Task: estimate the DFT-PBEsol result for InGa3Al2N6 (Cm) (+1% strain applied along the [100] axis).
Answer: average volume per atom 11.8 Å^3/atom

Q: What does PET-OMAD-S (machine-learned potential) give for Cd2MgSe3 (P3m1) (+1.5% strain applied along the [1-100] axis)?
A: The average volume per atom is 27.6 Å^3/atom.

Q: What does DFT-PBEsol give for FeCo4 (C2/m) (+2% strain applied along the [100] axis)?
A: The average volume per atom is 10.7 Å^3/atom.

Q: What does DFT (LDA) give for h-BN (P6_3/mmc) ((0001) plane strained biaxially by -0.75%)?
A: The average volume per atom is 8.6 Å^3/atom.
In the lab, unstrained BN (P63/mmc) shows a volume of 9.04 Å³/atom (diffraction).

Q: What does CHGNet 0.3.0 (machine-learned potential) give for NaLiClI (R3m) (at 2 GPa)?
A: The average volume per atom is 23.3 Å^3/atom.

Task: estimate the DFT-PBE result for CrBrCl (P4/nmm).
Answer: average volume per atom 23.0 Å^3/atom

Q: What does DFT (LDA) give for Al2B4N3As3 (Amm2)?
A: The average volume per atom is 14.2 Å^3/atom.

Q: What does DFT-PBEsol give for GeSb2Se4 (I-4m2) (3 GPa)?
A: The average volume per atom is 24.2 Å^3/atom.

Q: What does DFT-r2SCAN give for Ti2IrNiSi2 (Pmn2_1) ((100) plane strained biaxially by -1.5%)?
A: The average volume per atom is 13.6 Å^3/atom.

Q: What does r2SCAN+rVV10 give for TiTaAl2 (Pmmm) (3 GPa)?
A: The average volume per atom is 15.9 Å^3/atom.

Task: estimate the DFT-PBEsol result for CoPdNiSi6 (Imm2) (+1.6% strain applied along the [010] axis).
Answer: average volume per atom 13.7 Å^3/atom

Task: estimate the PET-OMAD-S (machine-learned potential) result for InAlAsSb (Pmm2) ((100) plane strained biaxially by -1.5%).
Answer: average volume per atom 27.9 Å^3/atom

Task: estimate the MACE-MPA-0 (machine-learned potential) result for In2AlAsSb2 (P3m1).
Answer: average volume per atom 31.6 Å^3/atom

Task: estimate the PET-OMat-S (machine-learned potential) result for Zn4S3Se (Pm) (+1.5% uniaxial strain along [001]).
Answer: average volume per atom 21.2 Å^3/atom

Q: What does MACE-MPA-0 (machine-learned potential) give for LaYAl2O6 (R32) ((10-10) plane strained biaxially by -0.75%)?
A: The average volume per atom is 10.7 Å^3/atom.

Task: estimate the DFT-PBE result for YCu4Al8 (I4/mmm) (+3% strain applied along the [110] axis).
Answer: average volume per atom 15.7 Å^3/atom

Task: estimate the AM05 result for CaF2-type CoSi2 ((001) plane strained biaxially by -1.5%).
Answer: average volume per atom 12.3 Å^3/atom
Experimentally, unstrained CoSi2 (Fm-3m) has a volume of 12.87 Å³/atom (diffraction).

Q: What does PBE+D3(BJ) give for ZrSSe (C2/m)?
A: The average volume per atom is 23.2 Å^3/atom.

Task: estimate the PBE+D3 result for AlBNAs (P-6m2) (at 1.5 GPa).
Answer: average volume per atom 14.9 Å^3/atom

Q: What does rev-vdW-DF2 give for Hf2S2SeTe (P3m1) ((0001) plane strained biaxially by +2.4%)?
A: The average volume per atom is 25.5 Å^3/atom.

Q: What does DFT (LDA) give for TiZrGe2 (P-6m2)?
A: The average volume per atom is 17.1 Å^3/atom.

Q: What does DFT (LDA) give for Sn2SSe3 (P3m1) ((0001) plane strained biaxially by +2%)?
A: The average volume per atom is 23.9 Å^3/atom.

Q: What does WC give for Ba2OI2 (Cmmm) (+2% uniaxial strain along [010])?
A: The average volume per atom is 34.0 Å^3/atom.

Task: estimate the PBE+D3(BJ) result for Sn2S3Se (P3m1) (1.5 GPa).
Answer: average volume per atom 21.6 Å^3/atom

Task: estimate the DFT (LDA) result for GaAlP2 (R3m) (-1.2% biaxial strain in the (0001) plane).
Answer: average volume per atom 19.5 Å^3/atom

Task: estimate the DFT-PBEsol result for CaMnBi2 (P4/nmm) ((110) plane strained biaxially by -3%).
Answer: average volume per atom 24.9 Å^3/atom
Experimentally, unstrained CaMnBi2 (P4/nmm) has a volume of 28.05 Å³/atom (diffraction).

Task: estimate the PBE+D3(BJ) result for LiLaTiO4 (P4/nmm) (-1.5% biaxial strain in the (001) plane).
Answer: average volume per atom 12.1 Å^3/atom
As measured, unstrained LiLaTiO4 (P4/nmm) has a volume of 12.28 Å³/atom (diffraction).

Task: estimate the PBE+D3(BJ) result for Sn4S7Se (Cm) ((100) plane strained biaxially by +3%).
Answer: average volume per atom 23.6 Å^3/atom

Task: estimate the DFT-PBE result for BaSc2TiO6 (R32).
Answer: average volume per atom 13.6 Å^3/atom

Task: estimate the DFT (LDA) result for TiSn2S3Se3 (P3m1).
Answer: average volume per atom 21.5 Å^3/atom

Task: estimate the DFT-PBE result for MgZnO2 (P3m1).
Answer: average volume per atom 12.3 Å^3/atom

Task: estimate the rev-vdW-DF2 result for BeLa2Sb2Te (P-6m2) (at 1.5 GPa).
Answer: average volume per atom 36.7 Å^3/atom